cobaltite (CoAsS): calculated and measured properties

Density. Calculations give 6.462 g/cm³ with HSE06, 6.41 g/cm³ with r2SCAN, 6.47 g/cm³ with r²SCAN+rVV10 and 6.34 g/cm³ with PBE. In the lab it is 6.33 g/cm³, 6.1 g/cm³ (cobaltite, 298 K) and 6.275 g/cm³ (cobaltite, X-ray).

Volume. Calculations give 14.33 Å³/atom with r2SCAN, 14.49 Å³/atom with PBE, 14.49 Å³/atom with PET-OMat-S (machine-learned potential), 13.61 Å³/atom with LDA, 14.22 Å³/atom with SCAN0, 13.87 Å³/atom with PBEsol, 14.19 Å³/atom with r²SCAN+rVV10, 13.97 Å³/atom with PBEsol+U, 13.97 Å³/atom with PET-OMat-S+D3(BJ) (machine-learned potential), 14.21 Å³/atom with HSE06, 14.35 Å³/atom with MS1 and 14.69 Å³/atom with MACE-MPA-0 (machine-learned potential). Measurements give 14.49 Å³/atom (diffraction) and 14.51 Å³/atom (diffraction).

Band gap. Calculations give 1.11 eV with r²SCAN+rVV10, 1.11 eV with r2SCAN, 0.81 eV with PBEsol, 1.77 eV with HSE06, 0.93 eV with optB88-vdW+U, 1.41 eV with DD-r²SCANH with spin-orbit coupling, 2.81 eV with SCAN0, 0.84 eV with LDA, 0.82 eV with PBE, 1.68 eV with HSEsol, 1.29 eV with MS1, 1.27 eV with mBJ, 1.28 eV with mTASK and 1.24 eV with GW (G0W0@PBE). In the lab it is 0.6 eV (cobaltite, 298 K).